DFT results

TaV3C4 (space group Pm-3m) was studied in PBEsol (remark: without LO-TO splitting), where its top zone-centre optical mode equals 762 1/cm.
Within MACE-MPA-0 (machine-learned potential), Lu3CuS3Te2 (space group P-62m) (+1.5% isotropic strain within the (10-10) plane) is found to have a V/N of 36.4 Å³/atom.
Within HSE06@PBE, La2YAl3O9 (space group Cmmm) is found to have a computed bandgap energy of 5.00 eV.
Within WC, a sheet of MoSSe is found to have a CBM effective mass of 0.52 m_0.
hcp rhenium (space group P6_3/mmc) was studied in r²SCAN (remark: doubtful), where its avg. Fermi velocity v_F equals 5.302 10⁵ m/s.
Within MACE-MPA-0 (machine-learned potential), NiPb3P4 (space group I-42m) (+1% isotropic strain within the (100) plane) is found to have a V/N of 26.1 Å³/atom.
Within MACE-MPA-0 (machine-learned potential), TaMoCN (space group R3m) is found to have a ΔH_f of -0.52 eV per atom.
Pb2ZnS2Te (space group I4mm) (at 4.5 gigapascals) was studied in LDA, where its V/N equals 24.9 Å³/atom.
ordered W0.875Mo0.125 (space group P-4m2) (+1.5% axial strain in the [110] direction) was studied in EAM (force field), where its energy relative to the unstrained structure equals 3.727 meV/atom and its uniaxial stress (tension positive) equals 4.830 GPa.
LaPd5 (space group P6/mmm) (-3% isotropic strain within the (0001) plane) was studied in PET-MAD-S 1.6 (machine-learned potential), where its energy relative to the unstrained structure equals 25.88 meV/atom and its average in-plane stress (tensile positive) equals -7.912 GPa.
Within PBE, ScBiMn2O6 (space group R3) (+3.6% [0001] uniaxial strain, lateral dimensions fixed) (remark: doubtful: the gap is so narrow that the bands may be crossed or inverted) is found to have a computed bandgap energy of 0.12 eV.
tetragonal LiH2N (at 6 gigapascals) was studied in GLLB-SC, where its CBM effective mass equals 0.60 m_0.
Within PBEsol, an ultrathin sheet of Ge3S2Se4 (remark: doubtful) is found to have a WF of 5.87 eV.
Experiment gives SnO2 (P42/mnm) a volume of 11.91 Å³/atom (diffraction). Within LDA, tetragonal rutile tin dioxide is found to have a V/N of 11.9 Å³/atom.
ordered YBiSe1.5Te1.5 (space group Cm) (-1.5% isotropic strain within the (100) plane) was studied in PBE0@PBE, where its computed bandgap energy equals 2.12 eV.
As measured, SiC (phase not stated) has a band gap of 3.2 eV. Within PBE0@PBE, 18H-silicon carbide is found to have a computed bandgap energy of 3.59 eV.